Calculated properties

rock-salt SrTe | WC | theoretical smallest direct gap 2.339 eV; vs experimental value: smallest direct gap 3.6 eV (optical spectroscopy)
Hf2AlC MAX phase (P63/mmc) | MACE-MPA-0 (machine-learned potential) | lowest optical phonon frequency at Γ (imaginary shown as negative) 51.62 cm⁻¹
NbOBrI, sheet, -0.75% biaxial strain in its plane | LAK (remark: doubtful) | hole effective mass mh* harmonically averaged over directions 2.996 mₑ
GaSbSe₃, 2D sheet, under an in-plane biaxial strain of +1% | PET-OMAD-S (machine-learned potential) | E(ε) − E(0) 1.601 meV per atom | mean normal membrane stress (tension positive) 1.222 N/m